Q: What does DFT-PBEsol give for the neutral point defect Ca_Sb in CaSb [P6_3/mmc, no. 194] (32-atom cell, Sb-rich) (remark: doubtful)?
A: The formation energy is 2.57 eV.

Q: What does vdW-DF3-opt2 give for the YCo2Si2 (1 0 0) surface [I4/mmm, no. 139] (3.8 Å film)?
A: The density of states within about 0.2 eV of the Fermi energy is 0.951 states/eV per atom.

Task: estimate the optB88-vdW result for the Co3AgCu2 (11-20) surface [P3m1, no. 156] (7.7 Å film) (remark: doubtful: the cells may differ in a second way, such as a distortion that only some of them made, so their differences needn't come from the stated change).
Answer: WF 4.14 eV

Task: estimate the DFT (LDA) result for Zr4AlN2 [Cmcm] (remark: doubtful: it includes the strain energy of another functional's geometry).
Answer: enthalpy of formation -1.41 eV atom⁻¹

Q: What does DFT-r2SCAN give for Ir4Al2InSn3 [Pm, no. 6]?
A: The mean interatomic distance between indium and its 6 nearest neighbouring atoms is 2.830 Å and the mean interatomic distance between aluminum and its 6 nearest neighbouring atoms is 2.699 Å.

Q: What does r²SCAN+rVV10 give for the V2ZnN (10-10) surface [P6_3/mmc, no. 194] (12.4 Å film)?
A: The calculated band gap is 0.00 eV.

Q: What does DFT-PBEsol give for LiTa3O8 [P21/c]?
A: The cell volume per atom is 11.4 Å^3/atom.
Experimentally, LiTa3O8 (C2/c) has a volume of 11.41 Å³/atom (diffraction).

Q: What does DFT-HSE06 give for the Eu2O2S (10-11) surface [P-3m1, no. 164] (11.9 Å film)?
A: The valence band maximum below the vacuum level is 2.36 eV.

Task: estimate the DFT-r2SCAN result for GdNiPd3In [R3m, no. 160].
Answer: density of states within about 0.4 eV of the Fermi energy 0.554 states/eV per atom, electron spin polarization in an energy window around EF 13.25 % and maximum atom-resolved spin moment 6.830 Bohr magnetons

Task: estimate the r²SCAN+D4 result for the point defect Se_P (site 2 of 2) in Ga2NP [P1, no. 1] (1 in 8) (remark: doubtful: it includes the strain energy of another functional's geometry).
Answer: substitutional energy 0.65 eV

Task: estimate the LDA+U result for BaMnPF [P4/nmm, no. 129].
Answer: magnetic moment 1.23 μB per atom

Q: What does DFT-HSE06 give for Pb substituting for In in ScIn2Hf4N7 [C2/m] (1 in 4)?
A: The substitutional energy is 1.78 eV.

Q: What does DFT-HSE06 give for the neutral point defect V_Ta (site 3 of 3) in Ta3Mo [I4/mmm, no. 139] (32-atom cell)?
A: The density of states within about 0.4 eV of the Fermi energy is 0.866 states/eV per atom.

Q: What does SCAN+rVV10 give for Na2CdBr2Cl2 [Cmmm, no. 65]?
A: The enthalpy of formation is -1.72 eV atom⁻¹.

Q: What does PBEsol+DMFT give for Fe2Ni [Pnma, no. 62]?
A: The largest long-lived d-shell local moment in the paramagnetic state is 1.936 Bohr magnetons and the max. d-shell μ_inst is 2.445 Bohr magnetons.

Q: What does DFT-r2SCAN give for the ScZr5Ru4 (1 0 1) surface [P4/mmm, no. 123] (12.7 Å film)?
A: The density of states within about 0.2 eV of the Fermi energy is 0.803 states/eV per atom.